First-principles data

At the DFT (PBEsol) level, monoclinic Fe5CoNi2B8 (Pm, No. 6) (+1% uniaxial strain along [100]) shows a longest distance from Co to its first shell of neighbours of 2.122 Å and a mean transverse strain of -0.341 %.
At the MACE-MPA-0+D3(BJ) (machine-learned potential) level, rhombohedral Bi3SbTe6 (R3m, No. 160) (-2% biaxial strain in the (0001) plane) shows an energy relative to the unstrained cell of 4.852 meV/atom and a mean in-plane stress, positive in tension of -1.193 GPa.
At the DFT (PBEsol) level, tetragonal CaCu2Si2 (I4/mmm, No. 139) shows a volume of 15.8 Å³ per atom. In the lab, it shows a volume of 16.32 Å³/atom (diffraction).
At the DFT (PBE) level, tetragonal YGa3Te4 (I422, No. 97) shows a volume of 27.1 Å³ per atom.